Computed values

Q: What does r2SCAN+D4 give for lanthanum oxysulphate in C2/c?
A: The average volume per atom is 13.6 A^3/atom.

When TiPt (Pm-3m) is measured, the volume is 16.26 Å³/atom (diffraction).
Task: estimate the OFR2 result for B19 TiPt in Pmma.
Answer: average volume per atom 15.2 A^3/atom

Experiment gives TbVO4 (I41/amd) a volume of 13.44 Å³/atom (diffraction).
Q: What does revPBE+D3 give for TbVO4 in I41/amd?
A: The average volume per atom is 13.6 A^3/atom.

In the lab, Co3O4 (Fd-3m) shows a volume of 9.43 Å³/atom (301 K, diffraction).
Task: estimate the BLYP result for Co3O4 in Fd-3m.
Answer: average volume per atom 9.9 A^3/atom

Measurements on CoP3 (Im-3) find a volume of 14.33 Å³/atom (diffraction).
Q: What does r2SCAN+rVV10 give for cobalt triphosphide skutterudite?
A: The average volume per atom is 14.1 A^3/atom.

In the lab, Ni2VSn (Fm-3m) shows a volume of 13.74 Å³/atom (diffraction).
Q: What does PBE0 give for Heusler Ni2VSn?
A: The average volume per atom is 13.8 A^3/atom.

Measurements on TbMnO3 (Pnma) find a volume of 11.43 Å³/atom (diffraction).
Task: estimate the BLYP result for TbMnO3 in Pnma.
Answer: average volume per atom 12.1 A^3/atom

As measured, Li2In2SiS6 (Cc) has a volume of 21.87 Å³/atom (296 K, diffraction).
Q: What does revPBE give for Li2In2SiS6 in Cc?
A: The average volume per atom is 24.1 A^3/atom.

Experiment gives ScRu (Pm-3m) a volume of 16.43 Å³/atom (diffraction).
Task: estimate the HSE06 result for CsCl-type ScRu.
Answer: average volume per atom 16.2 A^3/atom

Q: What does rVV10 give for La3Si2 in P4/mbm?
A: The average volume per atom is 28.5 A^3/atom.

Experiment gives LaMg (Pm-3m) a volume of 31.17 Å³/atom (diffraction).
Q: What does r2SCAN0 give for B2 LaMg in Pm-3m?
A: The average volume per atom is 31.7 A^3/atom.

As measured, CrAs (Pnma) has a volume of 15.57 Å³/atom (diffraction).
Q: What does vdW-DF-cx give for chromium monoarsenide in Pnma?
A: The average volume per atom is 14.8 A^3/atom.

Experimentally, MgCO3 (R-3c) has a volume of 9.29 Å³/atom (diffraction).
Task: estimate the SCAN result for magnesite (magnesium carbonate).
Answer: average volume per atom 9.2 A^3/atom

As measured, Rb3Nb2AsSe11 (Cc) has a volume of 29.12 Å³/atom (diffraction).
Q: What does r2SCAN+rVV10 give for Rb3Nb2AsSe11 in Cc?
A: The average volume per atom is 29.0 A^3/atom.

Q: What does r²SCAN give for CdI2-type cobalt dibromide?
A: The average volume per atom is 25.9 A^3/atom.

Task: estimate the MACE-MPA-0 (a learned potential that was trained on PBE), at its own relaxed structure and not DFT's result for σ-Ta2Al in P42/mnm.
Answer: average volume per atom 17.2 A^3/atom

In the lab, Cs2Ag2TiS4 (P42/mcm) shows a volume of 27.35 Å³/atom (153 K, diffraction).
Task: estimate the r²SCAN result for Cs2Ag2TiS4 in P42/mcm.
Answer: average volume per atom 28.3 A^3/atom

In the lab, CaGa2O4 (Pna21) shows a volume of 12.69 Å³/atom (diffraction).
Q: What does RPBE give for monocalcium gallate in Pna21?
A: The average volume per atom is 14.1 A^3/atom.

In the lab, ErPt2 (Fd-3m) shows a volume of 18.11 Å³/atom (diffraction).
Q: What does rVV10 give for ErPt2 Laves phase?
A: The average volume per atom is 19.3 A^3/atom.

In experiments on BiMn2O5 (Pbam), the volume is 11.59 Å³/atom (diffraction).
Task: estimate the r2SCAN0 result for BiMn2O5 in Pbam.
Answer: average volume per atom 11.4 A^3/atom

In the lab, LuPt3 (Pm-3m) shows a volume of 16.33 Å³/atom (diffraction).
Q: What does PBEsol give for L12 LuPt3 in Pm-3m?
A: The average volume per atom is 16.3 A^3/atom.

When CsH2PO4 (P21/m) is measured, the volume is 14.67 Å³/atom (diffraction).
Task: estimate the r2SCAN+D4 result for CsH2PO4 in P21/m.
Answer: average volume per atom 14.2 A^3/atom

In the lab, Bi4Si3O12 (I-43d) shows a volume of 14.32 Å³/atom (diffraction).
Q: What does RPBE give for eulytine (bismuth orthosilicate)?
A: The average volume per atom is 15.8 A^3/atom.

Q: What does r2SCAN+D4 give for YNiGe3 in Cmmm?
A: The average volume per atom is 17.7 A^3/atom.